## C₅Hf₄Zr (I4/mmm, tetragonal), neutral H at an interstitial site, 50-atom host supercell
DFT (r2SCAN) results
near-Fermi-level density of states (DOS, window half-width ≈ 0.4 eV): 0.115 states/eV per atom

## AgCa₄Pd₃ (Pmm2, orthorhombic)
DFT (PBEsol) results
V/N: 23.3 Å³ per atom

## MgRhCoSi (F-43m), (110) surface, 4.1 Å film
DFT (r2SCAN) results
surface energy γ: 1.47 J/m^2

## CoFe₃Li₄O₈ (C2/m, monoclinic), neutral Li-on-Fe antisite defect (site 2 of 2), 32-atom supercell, elemental reference states
DFT (PBEsol) results
remark: doubtful: the cells may be in different spin or electronic states, so their differences needn't come from the stated change
formation enthalpy: -2.36 eV

## InMgSc₂ (Cmcm, orthorhombic), In-site Zn, on 1 of 12 sublattice sites
DFT (LDA) results
near-Fermi-level density of states (DOS, window half-width ≈ 0.4 eV): 0.842 states/eV per atom

## F₄MgPd, (010)-oriented film, t_film ≈ 13 Å, surface ∥ parent {110}_tet
hybrid DFT (HSE06) results
work function Φ: 6.14 eV

## AlIn₂Te₄ (I4̄2m, tetragonal)
DFT (PBEsol) results
remark: without LO-TO splitting
highest phonon wavenumber at q = 0 (without LO–TO splitting): 322 cm⁻¹

## BiSe₂Ti (P6̄m2, hexagonal)
hybrid DFT (HSE06) results
magnetic moment per atom: 0.22 μB/atom

## Hf5MoN6 (P-6m2)
hybrid DFT (HSE06) results
near-Fermi-level density of states (DOS, window half-width ≈ 0.4 eV): 0.298 states/eV per atom

## ClMnO₃Sr₂ (P4/nmm, tetragonal)
HISS results
magnetic moment per atom: 0.57 μB/atom

## Ca₅GePd₂ (Fmmm, orthorhombic), Pd-site Cu, on 1 of 8 sublattice sites
DFT (PBEsol) results
substitution energy: 1.27 eV

## Co₃FeGe (Cmcm, orthorhombic), (001) surface plane, slab thickness = 7.9 Å
HSE03 results
work function Φ: 4.57 eV

## Au₂InNi (I4/mmm, tetragonal)
DFT (LDA) results
near-Fermi-level density of states (DOS, window half-width ≈ 0.2 eV): 0.500 states/eV per atom
average band velocity magnitude at EF: 7.645 10⁵ m/s

## B₂Ga₃NP₄ (R3m, rhombohedral), (112̄0) surface plane, slab thickness = 5.2 Å
DFT (PBEsol) results
work function Φ: 5.22 eV

## Ba₃MnNb₂O₉ (P3̄m1, trigonal)
WC results
maximum local spin moment: 4.372 μ_B
experiment: ordered moment = 4.91 μB (for Mn, 1.5 K, neutron powder diffraction)

## Ag₂BeS₄Sn (I4̄2m, tetragonal), Sn-site Si, on 1 of 4 sublattice sites
PET-MAD-S 1.6 (machine-learned potential) results
substitution energy: -0.59 eV

## IrTa₄ (I4/m, tetragonal), (100) surface plane, slab thickness = 10.7 Å
optB86b-vdW results
near-Fermi-level density of states (DOS, window half-width ≈ 0.2 eV): 0.947 states/eV per atom

## AuInNi₂Sb (P3m1, trigonal), neutral vacant Sb site, 45-atom supercell, elemental reference states
DFT (PBEsol) results
formation enthalpy: 2.35 eV

## gamma-BrH₄N, two-dimensional structure, 2-layer slab
DFT (r2SCAN) results
IP: 7.46 eV

## BiSbSe₄ (P1̄, triclinic)
r2SCANh results
remark: doubtful: it includes the strain energy of another functional's geometry
alloy formation enthalpy from the C2/m parent compounds SbSe₂ and BiSe₂: 1.060 meV per atom

## Ni2Ga2Al (P-3m1), (11-20) surface, 6.0 Å film
TASK results
calculated E_gap: 0.00 eV

## Ni₃RhRu (Cm, monoclinic)
DFT (PBEsol) results
E_f: 0.05 eV atom⁻¹

## AgMgSr₂ (Fm3̄m, cubic), Sr-site Ba, on 1 of 16 sublattice sites
rSCAN results
remark: doubtful: it includes the strain energy of another functional's geometry
substitution energy: 0.03 eV

## Hf2Ti3Al2C3 (R-3m), neutral Al vacancy, 40-atom cell, from the pure elements
vdW-DF2 results
remark: doubtful: it includes the strain energy of another functional's geometry
formation enthalpy: 2.48 eV

## InLu₂Ni₂ (P4/mbm, tetragonal)
r2SCAN+SOC results
near-Fermi-level density of states (DOS, window half-width ≈ 0.4 eV): 0.645 states/eV per atom

## C₂Hf₃N₄Zr₃ (P3m1, trigonal), neutral vacant Zr site (site 1 of 3), 36-atom supercell, elemental reference states
vdW-DF3-opt1 results
remark: doubtful: it includes the strain energy of another functional's geometry
formation enthalpy: 5.73 eV

## NbW (Amm2, orthorhombic), (110) surface plane, slab thickness = 8.3 Å
DFT (PBEsol) results
surface energy γ: 3.35 J/m^2

## Bi₅La₆Sb (C2/m, monoclinic), Bi-site Sn (site 1 of 3), on 1 of 15 sublattice sites
DFT (LDA) results
near-Fermi-level density of states (DOS, window half-width ≈ 0.4 eV): 0.301 states/eV per atom

## CaLaZn (I4mm)
hybrid DFT (HSE06) results
near-Fermi-level density of states (DOS, window half-width ≈ 0.2 eV): 0.787 states/eV per atom
average band velocity magnitude at EF: 3.174 10⁵ m/s

## Ag2TcBr6 (R-3), sheet, 1 layer
r2SCAN+rVV10 results
energy of cleavage: 0.28 J/m^2

## Sb2S3, sheet
DFT (PBEsol) results
IP: 5.37 eV

## CdO₆Sb₂ (P3̄1m, trigonal), neutral vacant Sb site, 27-atom supercell, elemental reference states
DFT (PBEsol) results
formation enthalpy: 12.78 eV